First-principles data

When PbCu2S2 (space group I4/mmm) is calculated with AM05, the B<sub>0</sub> is 79 GPa.
When In2NAs (space group P-4m2) is calculated with DFT-LDA, the V/N is 20.4 Å^3/atom.
When an atomically thin sheet of PtZrS<sub>2</sub>Se<sub>2</sub> (+4.5% uniaxial strain along a shortest lattice vector) is calculated with r²SCAN, the effective mass of electrons is 0.43 m_0.
We ran r²SCAN on strontium hafnium tin oxide (Sr<sub>2</sub>HfSnO<sub>6</sub>) (space group C2/m, no. 12) and found that its a-axis length is 9.943 angstrom, its unit-cell parameter b is 5.755 angstrom, its lattice constant c is 5.781 angstrom, its crystal density is 7.008 g/cm³, its average distance from each atom to its closest neighbor is 2.151 angstrom and its cell angle beta (conventional cell) is 125.5 degrees.
We ran GGA-PBEsol on hafnium titanium vanadium oxide (Hf<sub>2</sub>TiVO<sub>8</sub>) (space group Cmm2, no. 35) and found that its E<sub>f</sub> is -3.16 eV per atom.
We ran PET-OMat-S+D3(BJ) (machine-learned potential) on ZnGeN2 (space group P3m1) (+2.25% biaxial strain in the (0001) plane) and found that its V/N is 12.1 Å^3/atom. Experiment gives unstrained ZnGeN2 (Pna21) a volume of 11.40 Å³/atom (diffraction).
We ran DFT-LDA on cobalt nickel silicide (CoNiSi<sub>2</sub>) (space group Pmm2, no. 25) and found that its N(E) within ~0.2 eV of E<sub>F</sub> is 0.469 states/eV per atom, its average Fermi velocity is 3.267 10⁵ m/s and its maximum site-projected spin moment is 0.000 μ_B.
When Cd<sub>3</sub>TeS<sub>2</sub> (space group Cmc2<sub>1</sub>, no. 36) (+1.2% uniaxial strain along [100]) is calculated with Stillinger-Weber (force field), the strain energy per atom is 1.014 meV atom⁻¹ and the uniaxial stress (+ tensile, − compressive) is 0.983 GPa.
When Ruddlesden–Popper Ti<sub>3</sub>La<sub>2</sub>Li<sub>2</sub>O<sub>10</sub> (at 8 GPa) is calculated with GGA-PBEsol, the effective mass of electrons is 0.57 m_0.
We ran GGA-PBEsol on TaN (space group P63/mmc) (-4.5% biaxial strain in the (0001) plane, other dimensions held) and found that its N(E) within ~0.2 eV of E<sub>F</sub> is 0.185 states/eV per atom, its average Fermi velocity is 6.042 10⁵ m/s, its strain energy per atom is 129.5 meV atom⁻¹ and its average in-plane stress (tensile positive) is -48.01 GPa.
When beta-Li<sub>2</sub>SO<sub>4</sub> (-3% uniaxial strain along [010]) is calculated with GGA-PBE, the longest center-to-vertex distance in the O coordination polyhedron is 1.493 angstrom and the strain averaged over the two transverse directions is 0.992 %.
We ran GGA-PBEsol on GaAlNP (space group R3m) and found that its a-axis length is 3.456 angstrom, its lattice constant c is 17.47 angstrom, its crystal density is 3.905 g/cm³ and its average distance from each atom to its closest neighbor is 2.061 angstrom.
We ran GGA-PBE on ordered PtSi<sub>0.25</sub>Ge<sub>0.75</sub> (space group Pm, no. 6) and found that its N(E) within ~0.2 eV of E<sub>F</sub> is 0.241 states/eV per atom.
We ran RPBE on LiTl2Bi3Se6 (space group C2/m) (+1.5% biaxial strain in the (010) plane, other dimensions held) and found that its theoretical band gap E<sub>g</sub> is 0.56 eV.
We ran rigid-ion Morse (force field) on ZrSi<sub>3</sub>O<sub>8</sub> (space group P-4m2, no. 115) (+1.5% biaxial strain in the (001) plane) and found that its V/N is 20.6 Å^3/atom.
We ran PW91 on ordered HgS<sub>0.5</sub>Te<sub>0.5</sub> (space group P3m1, no. 156) (-2% uniaxial strain along [0001]) and found that its V/N is 31.6 Å^3/atom.
When ordered As<sub>2</sub>S<sub>1.5</sub>Se<sub>1.5</sub> (space group Cm, no. 8) is calculated with PBE0@PBE, the theoretical E<sub>g</sub> (direct) is 1.884 eV.
When NaLiNb2O6 (space group R3) (-1.6% uniaxial strain along [0001]) is calculated with HSE06@PBE, the theoretical E<sub>g</sub> (direct) is 5.240 eV.
We ran r²SCAN on cesium silver chromium chloride (Cs<sub>2</sub>AgCrCl<sub>6</sub>) (space group P-3m1, no. 164) and found that its magnetization M is 0.30 μB per atom.
When KSn2AsBr2 (space group P-6m2) is calculated with GGA-PBEsol (remark: doubtful), the elastic constant C<sub>44</sub> is 18.90 GPa, the Poisson's ratio ν<sub>H</sub> in the Hill approximation is 0.318, the aggregate compressional wave velocity V<sub>P</sub> is 3.257 km s⁻¹, the v<sub>t</sub> (polycrystal) is 1.681 km s⁻¹ and the Debye temperature from elastic constants is 180.5 K.
When K₂Se₄SiZn (space group I-4, no. 82) is calculated with GGA-PBE, the theoretical E<sub>g</sub> (direct) is 2.210 eV.
We ran PET-MAD-S 1.6 (machine-learned potential) on 2H-SiC (+2.4% uniaxial strain along [1-100]) and found that its strain energy per atom is 7.952 meV atom⁻¹ and its uniaxial stress (+ tensile, − compressive) is 10.20 GPa.
When InAlPSb (space group R3m) (+1% biaxial strain in the (0001) plane) is calculated with r²SCAN, the theoretical band gap E<sub>g</sub> is 0.44 eV.
When Pb2TeS (space group R-3m) (-1% uniaxial strain along [11-20]) is calculated with MACE-MPA-0 (machine-learned potential), the strain energy per atom is 0.430 meV atom⁻¹ and the uniaxial stress (+ tensile, − compressive) is -0.435 GPa.
We ran r²SCAN on Hf4TiC2N3 (space group R3m) (-1.5% uniaxial strain along [0001]) and found that its V/N is 11.5 Å^3/atom.
When cubic perovskite KSnI3 (space group Pm-3m) (at 2 GPa) is calculated with DFT-LDA (remark: doubtful: the k-mesh, or the interpolation on it, may be too coarse), the wavenumber of the lowest-lying optical phonon at the Brillouin zone centre (negative if imaginary) is -48.71 cm⁻¹.
When hafnium tin oxide (Hf<sub>3</sub>SnO<sub>8</sub>) (space group Immm, no. 71) is calculated with r2SCAN+D3(BJ), the E<sub>f</sub> is -3.31 eV per atom.
When cubic RuSrO<sub>3</sub> (space group Pm-3m, no. 221) (at 5 GPa) is calculated with r²SCAN, the magnetization M is 0.41 μB per atom. In experiments on RuSrO3 (orthorhombic distorted perovskite (GdFeO3 type), Pnma) at ambient pressure, the saturation moment per atom is 0.28 μB (high-field magnetization).
When ordered GaTe<sub>0.25</sub>Se<sub>0.25</sub>S<sub>0.5</sub> (space group P3m1, no. 156) (+2% uniaxial strain along [1-100]) is calculated with optB88-vdW, the strain energy per atom is 2.179 meV atom⁻¹ and the uniaxial stress (+ tensile, − compressive) is 1.468 GPa.
When gold sodium telluride (AuNaTe<sub>4</sub>) (space group P2/c, no. 13) is calculated with MACE-MPA-0 (machine-learned potential) (remark: doubtful: it relaxed to a cell whose proportions differ from the given one's by over 8%; without LO-TO splitting), the ω<sub>max</sub>(Γ) is 171 cm⁻¹.
When ordered Si<sub>0.5</sub>Ge<sub>0.5</sub> (space group I-4m2, no. 119) is calculated with GFN1-xTB (tight binding), the B<sub>0</sub> is 79 GPa.
When strontium titanium niobium oxide (Sr<sub>2</sub>TiNbO<sub>6</sub>) (space group P4/mmm, no. 123) is calculated with GGA-PBE, the crystal density is 5.326 g/cm³, the average distance from each atom to its closest neighbor is 2.147 angstrom, the a-axis length is 4.006 angstrom, the lattice constant c is 8.005 angstrom and the Ti-site bond length averaged over the 6 nearest neighbours is 1.999 angstrom.